Calculated properties

LiBiTe2 (P3m1) by HSE -> computed energy band gap 1.76 eV
Li5Tl (F-43m) by r²SCAN -> formation enthalpy -0.10 eV atom⁻¹
Li2BeF4 (FLiBe) (P6_3) by DD-r2SCANH -> offset of the lowest direct gap above the band gap computed with DD-r²SCANH 0.06 eV
KCuH2 (I4/mcm) by r2SCAN+rVV10 -> volumetric mass density 2.89 g/cc, cohesive energy 2.50 eV atom⁻¹
In5P3S3 (Pmm2) by r2SCAN+rVV10 -> total magnetic moment per atom 0.00 Bohr magnetons per atom
Hg2Cd (I4/mmm) by r²SCAN -> volume 23.9 Å³ per atom
CoReO4Br (P6_3mc), transition: Curie by r2SCAN fit to orders -> Weiss constant from a fit to ordered spin states 20 K, magnon bandwidth from energy mapping 5 meV, spin stiffness D (fit to magnetic orderings) 13 meV Å²
Cu5Sn2Te7 (C2) by r2SCAN+rVV10 -> volumetric mass density 6.23 g/cc, energy above the convex hull of competing phases -21 meV per atom, cohesive energy 3.38 eV atom⁻¹, D(EF) 0.28 per eV per atom
LaFeIrO6 (P2_1/m) by r2SCAN+U -> total magnetic moment per atom 0.00 Bohr magnetons per atom
Sr2PbO4 (strontium orthoplumbate) (Pbam) by GGA-PBE -> volume 16.2 Å³ per atom [experimental value: volume = 15.47 Å³/atom (diffraction)]
CsSnBr3 (R3c) by r²SCAN -> volumetric mass density 4.06 g/cc, energy above the convex hull of competing phases -7 meV per atom, cohesive energy 2.95 eV atom⁻¹
ScVMo2C4 (P-3m1) by r²SCAN -> maximum local magnetic moment 0.37 Bohr magnetons, net magnetization 0.04 T, Fermi-level spin polarization magnitude 32 %, FM stabilisation energy against the most favourable competing order 0.0 meV per magnetic atom